DFT-PBE run on Ge1 Se2 (I-42d), +3% uniaxial strain along [001] finished: energy relative to the unstrained cell = 1.199 meV/atom, uniaxial stress, positive in tension = 0.417 GPa
r2SCAN+rVV10 run on Cl2 Co1 (P-3m1) (remark: doubtful) finished: hole mass (harmonic mean over directions) = 8.699 m_e
DFT (LDA) run on zinc-blende CdS (F-43m) finished: elastic constant C44 = 27.73 GPa
DFT-PBE run on W3Pt (P2/m) finished: mean distance from the Pt site to its 14 nearest neighbours = 2.957 Å
PET-OMat-S (machine-learned potential) run on hexagonal La2O3 (P-3m1), +0.75% biaxial strain in the (10-10) plane finished: energy relative to the unstrained cell = 0.568 meV/atom, mean in-plane stress, positive in tension = 0.723 GPa
vdW-DF run on Mg1 O2 Zn1 (Pmc21), +3% shear strain between [001] and [100] finished: energy relative to the unstrained cell = 1.571 meV/atom, shear stress = 1.360 GPa
PET-MAD-S 1.6 (machine-learned potential) run on Ge1 Ta1 (I41md) finished: volume = 18 Å³ per atom
DFT-PBEsol run on N2 P2 Si3 (P21/m) finished: shear modulus (Hill average) = 60.54 GPa, Young's modulus (Hill average) = 147.8 GPa
DFT-HSE06 run on tetragonal SrSnO3 finished: calculated band gap = 3.1 eV [measured: SrSnO3 (Pnma): band gap = 3.93 eV]
DFT-PBEsol run on Cd1 Mg2 Se4 Zn1 (R-3m) finished: elastic constant C33 = 122.7 GPa, elastic constant C44 = 31.70 GPa, Poisson's ratio (Hill average) = 0.300, longitudinal speed of sound in a polycrystal = 4.529 km/s, transverse speed of sound in a polycrystal = 2.421 km/s, elastic Debye temperature = 294.8 K
DFT-PBE run on O6 Pb1 Ru2 Sr1 (Imm2) (remark: doubtful: it includes the strain energy of another functional's geometry) finished: energy of formation = -1.3 eV per atom
SevenNet-0 (machine-learned potential) run on ScGaO3 (R-3) finished: elastic constant C44 = 75.79 GPa, Poisson's ratio (Hill average) = 0.329, longitudinal speed of sound in a polycrystal = 7.644 km/s, transverse speed of sound in a polycrystal = 3.855 km/s, elastic Debye temperature = 578.9 K
EAM (force field) run on Co2 Fe3 (Fmmm), +2.25% biaxial strain in the (001) plane finished: energy relative to the unstrained cell = 11.58 meV/atom, mean in-plane stress, positive in tension = 6.818 GPa
DFT (LDA) run on C1 Rh3 Y1 (Pm-3m), -1.5% uniaxial strain along [111] finished: volume = 14 Å³ per atom
RPBE run on Se3 Te1 W2, atomically thin sheet, +0.8% biaxial strain in its plane finished: calculated band gap = 1.3 eV
PET-OMAD-S (machine-learned potential) run on Al2 As2 Ga1 P1 (P3m1) finished: energy of formation = -0.4 eV per atom
PET-OMat-S (machine-learned potential) run on CuAu-ordered Ga2SbAs (P-4m2), -1.6% biaxial strain in the (100) plane finished: lowest optical phonon at the zone centre (negative if imaginary) = 61.52 cm⁻¹
DFT (LDA) run on Bi (P4/nmm), at 1.5 GPa (remark: doubtful) finished: volume = 32 Å³ per atom [measured: Bi (R-3m) at ambient pressure: volume = 35.07 Å³/atom (78 K, diffraction)]
DFT-PBE run on B2 Cr13 Y3 (P6/mmm) finished: largest spin moment on one atom = 0.000 μB
DFT-PBE run on alpha-CaF2 finished: volume = 14 Å³ per atom [measured: volume = 13.59 Å³/atom (diffraction)]
DFT-PBE run on AgLaTe2 (R-3m) finished: mean electron mass = 0.64 electron masses
RPBE run on PtNiGeSi (P21/m), +6.75% shear strain between [001] and [010] finished: density of states within about 0.2 eV of the Fermi level = 0.370 states/eV per atom
DFT-PBE run on C5 Ge1 Si4 (I-4m2) finished: calculated smallest direct gap = 1.595 eV
PET-OMat-S (machine-learned potential) run on 19H-SiC finished: volume = 10 Å³ per atom [measured: volume = 10.34 Å³/atom (diffraction)]
DFT-PBE run on B1 Co6 Hf1 Zr1 (P4mm) finished: energy of formation = -0.4 eV per atom
r2SCAN+D3(BJ) run on S1 Se1 Zr1 (P2/m), on the lattice of SnSSe finished: calculated band gap = 0.8 eV [measured: S1 Se1 Zr1 (P-3m1): band gap = 1.46 eV (single crystal, n-type, approximate)]
SevenNet-0 (machine-learned potential) run on CrVO4-type PVO4 (Cmcm) (remark: not the ground state) finished: volume = 11 Å³ per atom [measured: volume = 10.65 Å³/atom (diffraction)]
DFT (LDA) run on Hf1 O6 Sr2 Zr1 (P21/c), +2.4% biaxial strain in the (001) plane finished: mean electron mass = 0.59 electron masses
DFT-PBEsol run on O3-NaVO2, +3% biaxial strain in the (001) plane, other dimensions held (remark: not the ground state) finished: net moment = 0.5 μB per atom
DFT-PBEsol run on Co1 Cu1 (P2/m) finished: energy of formation = 0.2 eV per atom
DFT-PBE run on RuCo3 (C2/m), on the lattice of FeCo3 finished: density of states within about 0.2 eV of the Fermi level = 1.574 states/eV per atom, mean Fermi velocity = 2.548 10⁵ m/s, spin polarisation near the Fermi level = -11.56 %, largest spin moment on one atom = 1.134 μB
DFT-PBE run on B1 C1 Fe2 Ru1 (Pnnm) finished: volume = 9 Å³ per atom